We ran PBEsol on magnesium metagermanate (C2/m, monoclinic) and found that its computed E_gap is 2.82 eV. As measured, MgGeO3 (Pbca) has an optical gap of 5.68 eV (polycrystal, 295 K, diffuse reflectance). When Zn5Ca3S7Se (P3m1, trigonal) is calculated with DD-r²SCANH, the computed direct band gap is 3.191 eV. We ran PBEsol on silver aluminium telluride (R-3m, rhombohedral) and found that its electronic DOS in a window of about ±0.2 eV centered on the Fermi energy is 0.376 states/eV per atom, its average band velocity magnitude at E_F is 5.542 10⁵ m/s, its modulus of rigidity (Hill average) is 25.94 GPa, its polycrystalline Young's modulus (Hill) is 69.02 GPa, its single-crystal elastic constant C11 is 108.6 GPa and its single-crystal elastic constant C12 is 45.44 GPa. When AuPtLa2 (P4/mmm, tetragonal) is calculated with PET-OMat-S (machine-learned potential), the modulus of rigidity (Hill average) is 15.32 GPa, the polycrystalline Young's modulus (Hill) is 42.95 GPa, the single-crystal elastic constant C11 is 101.6 GPa, the single-crystal elastic constant C12 is 57.10 GPa, the single-crystal elastic constant C13 is 58.20 GPa and the single-crystal elastic constant C33 is 102.7 GPa. When AgScS2 (P-3m1, trigonal) is calculated with LDA, the ΔH_f is -1.35 eV per atom. When Te (P3121) (-0.5% uniaxial strain along [0001]) is calculated with PET-OMat-S (machine-learned potential), the lowest ω_opt(Γ) (< 0 if imaginary) is 76.26 cm-1. We ran PET-OMat-S (machine-learned potential) on V2HfBaO8 (P-3m1, trigonal) and found that its average volume per atom is 17.3 Å^3/atom. We ran r²SCAN+rVV10 on Fe2Co2PtNi (P4/mmm) and found that its net magnetic moment μ is 1.82 μB per atom. When Mg2ZnO3 (Cmcm) is calculated with HSE06, the computed direct band gap is 5.227 eV. When In4P3Sb (Pmm2, orthorhombic) (cell parameters taken from In4As3Sb) is calculated with PET-MAD-S 1.6 (machine-learned potential), the lowest ω_opt(Γ) (< 0 if imaginary) is 51.03 cm-1. We ran r2SCAN on NbCoMo4 (Cmmm) (on the lattice of NbWMo4) and found that its lowest ω_opt(Γ) (< 0 if imaginary) is 128.1 cm-1. When Lu2CaO4 (Fd-3m, cubic) is calculated with r2SCAN, the ΔH_f is -3.65 eV per atom. We ran MEAM (force field) on NiV (P21/m, monoclinic) (ε_[010] = -0.8%, uniaxial) and found that its average volume per atom is 12.4 Å^3/atom. When NiCrBaAs2 (I-4m2, tetragonal) (+2.4% biaxial strain parallel to (100)) is calculated with LDA, the electronic DOS in a window of about ±0.2 eV centered on the Fermi energy is 0.596 states/eV per atom, the spin polarization near E_F is 67.01 % and the largest local magnetic moment (spin contribution) is 2.126 μ_B. We ran PBEsol+SOC on VTl2F6 (Fm-3m, cubic) (ε_[111] = +1.6%, uniaxial) and found that its largest local magnetic moment (spin contribution) is 0.962 μ_B and its largest absolute orbital contribution to an atom's magnetic moment is 0.068 μ_B. When BaBeAsH (P3m1) is calculated with MACE-MPA-0 (machine-learned potential), the compression modulus is 57 GPa. We ran optB88-vdW on PbSrCl4 (P4/mmm, tetragonal) and found that its elastic-constant Debye temperature T_D is 187.7 K. We ran HSE06 on Al2GaYN4 (P-42m, tetragonal) (cell parameters taken from InGaAl2N4) and found that its computed direct band gap is 4.175 eV. When hexagonal FeGe (P6/mmm) (+3% biaxial strain in the (10-10) plane) is calculated with MACE-MPA-0 (machine-learned potential), the energy relative to the unstrained structure is 18.37 meV per atom and the half-trace of the in-plane stress tensor (compression negative) is 6.356 GPa. We ran PET-MAD-S 1.6 (machine-learned potential) on In5Al3P8 (R3m) and found that its average volume per atom is 23.7 Å^3/atom. When Nb2Se5 (C2/c, monoclinic) is calculated with PET-OMat-S (machine-learned potential), the average volume per atom is 24.7 Å^3/atom. We ran PBEsol on Pd5In2Cu (I4/mmm) and found that its bulk resistivity at room temperature is 9.6 μΩ·cm. When insoluble anhydrite (calcium sulphate) (ε_[100] = +0.8%, uniaxial) is calculated with LDA, the computed E_gap is 6.02 eV. We ran r2SCAN on BeRb2Cs2AsP (R3m, rhombohedral) and found that its density is 3.277 g/cm^3, its mean nearest-neighbour distance is 2.931 Å, its a is 5.945 Å, its lattice parameter c is 27.40 Å, its average distance between each P atom and its closest neighbour is 1.982 Å and its average distance between each As atom and its closest neighbour is 2.081 Å. We ran HSE06 on In2AlAs3 (Cm) and found that its average volume per atom is 22.3 Å^3/atom. We ran BEEF-vdW on MgCd2HgSSe3 (Pm) (remark: without LO-TO splitting) and found that its highest phonon wavenumber at q = 0 (without LO–TO splitting) is 298 cm-1. We ran SevenNet-0 (machine-learned potential) on ZnHg2MgCd2S6 (Cm, monoclinic) and found that its ΔH_f is -0.61 eV per atom. When RbCl2F (P4/mmm, tetragonal) is calculated with r2SCAN, the average volume per atom is 27.0 Å^3/atom. When AlTa (P63/mmc, hexagonal) is calculated with PBEsol, the single-crystal elastic constant C13 is 81.98 GPa, the single-crystal elastic constant C33 is 327.2 GPa, the single-crystal elastic constant C44 is 108.2 GPa, the isotropic Poisson ratio (VRH) is 0.251, the aggregate compressional wave velocity V_P is 5.379 km s⁻¹ and the polycrystalline shear wave velocity is 3.102 km s⁻¹. We ran PBEsol on ZnMgO2 (P4/nmm, tetragonal) (periodic 4/4 multilayer) and found that its average lattice thermal conductivity at 300 K is 9.816 W/mK, its basal-plane (⊥ c) lattice thermal conductivity at T = 300 K is 10.30 W/mK, its lattice thermal conductivity parallel to c (300 K) is 8.844 W/mK and its directionally averaged lattice thermal conductivity at 300 K without isotope scattering is 10.00 W/mK. When La2InSn3Al4 (Amm2) is calculated with PBEsol, the density is 5.881 g/cm^3, the mean nearest-neighbour distance is 2.878 Å, the a is 6.228 Å, the lattice parameter b is 6.228 Å, the lattice parameter c is 12.47 Å and the average distance from the Sn site to its 5 nearest neighbors is 2.803 Å. We ran PBEsol on RbLaSe2 (R-3m) and found that its a is 4.411 Å, its lattice parameter c is 23.53 Å, its density is 4.804 g/cm^3 and its mean nearest-neighbour distance is 3.115 Å. In experiments on it, a = 4.431, c = 23.71 Å (153 K, diffraction).